DFT results

formula & space group & case & functional & remark & result & expt. \\
\hline
Ge3ZrSn2O9 & Cmmm, orthorhombic & - & MACE-MPA-0 (machine-learned potential) & - & lowest optical phonon at the zone centre (negative if imaginary) -254.8 cm⁻¹ & - \\
C15 Ni2La & - & - & PBEsol & - & density of states within about 0.2 eV of the Fermi level 0.585 states/eV per atom & - \\
Cr4EuKAs4 & P4/mmm, tetragonal & - & PBE+U & - & volume 21.6 Å³/atom & - \\
ReWTe4 & P2_1/m, monoclinic & external pressure of 6 GPa & LDA & - & density of states within about 0.4 eV of the Fermi level 0.420 states/eV per atom & - \\
Er & Fm-3m, cubic & - & PET-OMat-S (machine-learned potential) & not the ground state & volume 30.4 Å³/atom & Er (P63/mmc): volume 30.64 Å³/atom (diffraction) \\
hcp Y & - & - & LDA & - & lowest optical phonon at the zone centre (negative if imaginary) 86.02 cm⁻¹ & - \\
Sn4Ge4Te9S3 & P1, triclinic & -3% [100] uniaxial strain & rVV10 & - & theoretical smallest direct gap 0.272 eV & - \\
ZrPbO2Se & P4/mmm, tetragonal & external pressure of 10 GPa & PBE & doubtful: the cell may not be fully relaxed & lattice constant a 4.091 Å; lattice constant c 5.262 Å; density 7.721 g/cm³; mean distance to the nearest neighbour 2.331 Å; shortest distance from O to its first shell of neighbours 2.045 Å; longest distance from O to its first shell of neighbours 2.046 Å & - \\
Al3AsSb2 & P3m1, trigonal & - & PBEsol & - & bulk modulus 58 GPa & - \\
Cu3TaAs2I2 & Cm & - & PET-OMat-S (machine-learned potential) & - & volume 25.4 Å³/atom & - \\
ZrTiTe4 & P2/m, monoclinic & - & rev-vdW-DF2 & - & mean distance from the Zr site to its 6 nearest neighbours 2.881 Å & - \\
TaMo & Pm-3m & +5.4% shear strain between [001] and [110] & PBE & - & lowest optical phonon at the zone centre (negative if imaginary) 213.9 cm⁻¹ & - \\
AlGaIn2Se6 & P-6m2, hexagonal & - & TPSS & - & volume 25.1 Å³/atom & - \\
Ni & Fm-3m, cubic & - & CHGNet 0.3.0 (machine-learned potential) & - & volume 10.8 Å³/atom & volume 10.94 Å³/atom (293 K, diffraction) \\
CrF3 & R-3c, rhombohedral & - & PBEsol & - & volume 11.7 Å³/atom & - \\
Bi2SeTe2 & - & sheet & HSE06 & doubtful & ionization energy 6.23 eV & - \\
Ir2Ni & Immm, orthorhombic & - & LDA & - & density of states within about 0.2 eV of the Fermi level 1.079 states/eV per atom; mean Fermi velocity 3.784 10⁵ m/s & - \\
Al8IrCoRh2Ru4 & Cmmm, orthorhombic & - & vdW-DF-C09 & - & volume 13.2 Å³/atom & - \\
hexagonal CdCsBr3 & - & +0.5% [0001] uniaxial strain & PBEsol & - & energy relative to the unstrained cell 0.030 meV/atom; uniaxial stress, positive in tension 0.147 GPa & - \\
Ta2CrAg2 & Fmmm & at 7.5 GPa & r2SCAN & - & density of states within about 0.2 eV of the Fermi level 0.566 states/eV per atom; spin polarisation near the Fermi level -11.15 %; largest spin moment on one atom 3.674 μB & - \\
Pd3Au & Pm-3m & on the lattice of Cu3Au & EAM (force field) & without LO-TO splitting & highest zone-center phonon frequency 261 cm-1 & - \\
Ti8CN3 & C222, orthorhombic & under biaxial strain of +2.4% in the (001) plane & PBE & - & density of states within about 0.4 eV of the Fermi level 0.534 states/eV per atom & - \\
ZrHf2C3 & I4/mmm, tetragonal & - & PBEsol & - & lowest optical phonon at the zone centre (negative if imaginary) 134.2 cm⁻¹ & - \\
MnP-type NiSi & Pnma & -3% biaxial strain in the (010) plane & LDA & doubtful: the k-mesh, or the interpolation on it, may be too coarse & density of states within about 0.2 eV of the Fermi level 0.226 states/eV per atom & - \\
Re2AuAgO8 & I-4, tetragonal & - & r2SCAN & - & theoretical band gap 1.63 eV & - \\
BAs & - & sheet & PBEsol & - & electron affinity 4.22 eV & - \\
BiLiO3 & R-3c, rhombohedral & under biaxial strain of +1% in the (0001) plane & PBEsol+D3 & - & theoretical smallest direct gap 0.404 eV & unstrained BiLiO3 (Pccn): optical gap 1.8 eV (diffuse reflectance) \\
In2BiLaO6 & P-3m1, trigonal & - & PBE & - & theoretical smallest direct gap 2.492 eV & - \\
VCoSi2 & Pmmm, orthorhombic & - & PBEsol & - & formation energy -0.44 eV/atom & - \\
In2Ga2AlP5 & C2 & C2 order & MS2 & - & theoretical band gap 1.77 eV & - \\
Zr3Si3N8 & Imm2, orthorhombic & lattice fixed to that of Ge3Si3N8 & HSE06@PBE & - & theoretical band gap 1.84 eV & - \\
hexagonal Gd2O3 & - & uniaxially strained by -4.5% along [1-100], zero transverse strain & r2SCAN & - & largest spin moment on one atom 6.815 μB; energy relative to the unstrained cell 23.97 meV/atom; uniaxial stress, positive in tension -12.44 GPa & - \\